Computed values

AlLiCl2Br2 [No. 8] by PBE+D3(BJ) → electron effective mass m* 0.44 m_0
HgMgAg2As2S6 [No. 1], +0.75% uniaxial strain parallel to [100] by r²SCAN → electron effective mass m* 0.53 m_0
rutile zinc fluoride [No. 136], -3% uniaxial strain parallel to [001] by LDA → electron effective mass m* 0.43 m_0
SnHf3O8 [No. 221] by r²SCAN+rVV10 → electron effective mass m* 0.32 m_0
Sn4GeSiO8 [No. 156] by PBE → electron effective mass m* 1.06 m_0
ZnK4P2 [No. 166] by PBE → electron effective mass m* 0.27 m_0
SnSi5 [Imm2], at 1.5 GPa by PBE (remark: doubtful: the gap is so narrow that the bands may be inverted) → electron effective mass m* 0.27 m_0
Sn2ZrPb3O9 [No. 65], with the lattice vectors of Pb3ZrTi2O9 by PBEsol (remark: doubtful) → electron effective mass m* 0.28 m_0
cubic strontium stannate by r²SCAN → electron effective mass m* 0.23 m_0
NiWO4 (nickel tungstate) [No. 13], -0.75% uniaxial strain parallel to [001] by PBEsol → electron effective mass m* 0.92 m_0
ZnCdSe2 [No. 156] by PBEsol (remark: doubtful: the differences between the cells may be largely numerical noise or rounding) → electron effective mass m* 0.07 m_0
Sr3AlAs3 [Cmce], -4.5% uniaxial strain along [100], other dimensions held by PBE → electron effective mass m* 0.47 m_0
NbTaNa2O6 [No. 148], -3% strain along [0001], no Poisson relaxation by PBE (remark: doubtful) → electron effective mass m* 0.52 m_0
Bi4Se3Te3 [No. 10] by r²SCAN+D3(BJ) → electron effective mass m* 0.12 m_0
InSc2N3 [No. 164], shear strain of +2.4% between the [0001] and [1-100] directions by PBE (remark: doubtful) → electron effective mass m* 0.37 m_0
ZrTiO4 (zirconium titanate) [No. 65], -0.5% (001) biaxial strain by vdW-DF-C09 (remark: doubtful) → electron effective mass m* 0.90 m_0
Ga3AlAs3Sb [Cm], +1.6% uniaxial strain along [001], other dimensions held by PBEsol (remark: doubtful: the gap is so narrow that the bands may be inverted) → electron effective mass m* 0.03 m_0
Cu2O [Pn-3m], +1.2% biaxial strain in the (001) plane by PBEsol → electron effective mass m* 0.94 m_0 [expt.: unstrained Cu2O (cuprite, Pn-3m): electron mass 0.98 m_e (cyclotron resonance)]
Ge5SiN8 [No. 82], +2.4% (001) biaxial strain by LDA → electron effective mass m* 0.26 m_0
Zn4CdO5 [No. 119] by PBEsol (remark: doubtful: the gap is so narrow that the bands may be inverted) → electron effective mass m* 0.06 m_0
alpha-iron(III) oxide, +3% (0001) biaxial strain by r²SCAN (remark: doubtful: the run may have ended in a false, metastable or unconverged electronic or spin state) → electron effective mass m* 3.84 m_0
Mg2SSe [No. 166], -2.4% (11-20) biaxial strain by mBJ → electron effective mass m* 0.37 m_0
Sn3GeSSe7, 2D form, biaxial in-plane strain ε = +1% by PBE+D3(BJ) (remark: doubtful) → electron effective mass m* 0.35 m_0
Ge3Hf3N8 [No. 174], -2% (0001) biaxial strain by r²SCAN → electron effective mass m* 0.32 m_0